Calculated properties

magnesia (R-3m) by BLYP → mean atomic volume 10 Å3/atom; vs observed: MgO (Fm-3m): volume = 9.33 Å³/atom (298 K, diffraction)